Simulation summary

formula & symmetry & case & theory & remark & result & measured \\
\hline
Ga$_2$SiI$_8$ & C2/m & - & r²SCAN+rVV10 & - & hydrogenic donor binding energy 154.62 meV; effective donor Bohr radius a$_D$ 5.7 angstrom; static dielectric constant for point-charge screening 8.8 & - \\
Ca3HfSi2O9 & P21/c & - & a hybrid's calculation of manganese's light (HSE06 ΔSCF on r²SCAN+U's structure, scaled to measurement) & - & emission energy E$_{em}$ of Mn²⁺ 2.137 eV & - \\
Ca$_3$FeAlZr$_2$SiO$_{12}$ & I$\bar{4}$2d & - & r²SCAN+U & - & shear modulus G 70 GPa; elastic modulus 178 GPa & - \\
zirconium tin selenide ZrSnSe$_4$ & Imm2 & - & DFT-r2SCAN & - & r2SCAN electronic dielectric constant 9.74 & - \\
barium zinc oxide BaZn$_2$O$_3$ & Immm & - & r²SCAN+rVV10 & - & splitting between the lowest and next conduction bands at the conduction band minimum 2.14 eV; closest approach in energy of the top valence band to the next lower band around the VBM 0.27 eV; hole effective mass in the lightest direction 0.46 m₀; highest hole effective mass in any crystal direction 6.65 m₀; energy separation between the VBM and the opposite-spin valence band edge 0.00 eV; VB1–VB2 splitting at the VBM 0.49 eV & - \\
Cs$_8$Cd$_8$MnIn$_7$F$_{48}$ & P$\bar{1}$ & - & DFT-r2SCAN & - & atomic volume 17.8 A^3/atom & - \\
A-type praseodymium sesquioxide & P$\bar{3}$m1 & - & DFT-r2SCAN & - & atomic volume 15.9 A^3/atom & Pr2O3 (P321): volume 15.40 Å³/atom (diffraction) \\
YIr4B4 & P42/nmc & (001) surface & DFT-r2SCAN & - & r²SCAN adsorption energy E$_{ads}$ of molecularly adsorbed CH$_4$ -0.35 eV & - \\
beta-moly disilicide & P6$_2$22 & - & the study of doping limits (r²SCAN, against HSE06's band edges) & - & E$_C$ − E$_F$ at the n-type doping limit 0.261 eV; VBM-referenced Fermi energy at the hole-doping limit -1.76 eV & - \\
copper germanide CuGe$_{64}$ & R$\bar{3}$m & Ne at an interstitial site ($\mathrm{Ne_{i}}$) & DFT-r2SCAN & - & relaxation volume Ω$_{rel}$ of an interstitial neon atom 11.9 Å^3; net spin moment change of the simulation cell after inserting one neon atom 0.00 μB & - \\
NaInSi$_2$O$_6$ clinopyroxene & - & (11$\bar{1}$) surface & DFT-r2SCAN & - & surface energy σ 0.94 J m⁻² & - \\
zinc zirconium tin oxide Zn$_8$ZrSn$_{15}$O$_{40}$ & Cm & - & r²SCANh & - & calculated E$_g$^SOC 2.78 eV; density 6.07 g/cm³; ΔE vs. competing phases 89 meV per atom & - \\
Th2AuZn3 & Fmmm & - & DFT-r2SCAN & - & E$_f$ -0.45 eV/atom & - \\
yttrium copper silicide Y$_2$CuSi$_3$ & Fmmm & - & DFT-r2SCAN & - & bulk modulus B$_0$ 106 GPa & - \\
Rb$_2$CaWO$_2$(PO$_4$)$_2$ & C2 & - & DFT-r2SCAN & - & magnetic moment 0.00 μB per atom & - \\
Ag$_2$In$_2$TeS$_3$ & C2 & neutral missing S atom ($\mathrm{V_{S}}$) & r²SCAN+rVV10 & - & vacancy-induced change in total magnetic moment 0.00 μB & - \\
indium aluminum phosphide InAl$_2$P$_3$ & Cc & - & DFT-r2SCAN & - & E$_f$ -0.62 eV/atom & - \\
cubic potassium cesium antimonide & - & - & a fit to the RPA's screening (on r²SCAN's bands) & - & range-separation parameter 1.07 Å⁻¹ & - \\
strontium platinum telluride Sr$_2$PtTe & Fm$\bar{3}$m & - & DFT-r2SCAN & - & atomic volume 29.0 A^3/atom & - \\
Sr5Nb4O15 & P-3c1 & - & DD-r²SCANH with spin-orbit coupling & - & DD-r2SCANH minimum direct gap minus fundamental gap 0.02 eV & - \\
BaGe$_7$P$_{10}$ & P1 & - & DFT-r2SCAN & - & calculated minimum vertical gap between the valence and conduction bands 1.15 eV & - \\
barium zirconium titanium oxide Ba$_8$ZrTi$_7$O$_{24}$ & I4mm & - & HSE06 (on a learned potential's structures, which DFT didn't relax again where its forces were small, with any size correction from that potential's own relaxations, and in HSE06's lattice) & here with no correction for the supercell's size & O vacancy migration barrier along the lowest-energy path (HSE06) 0.65 eV & - \\
calcium tetraborate & Pmn2$_1$ & - & DFT-r2SCAN & - & atomic volume 8.1 A^3/atom & - \\
lanthanum zinc oxide La$_2$ZnO$_4$ & Cmce & - & DFT-r2SCAN & - & E$_f$ -3.04 eV/atom & - \\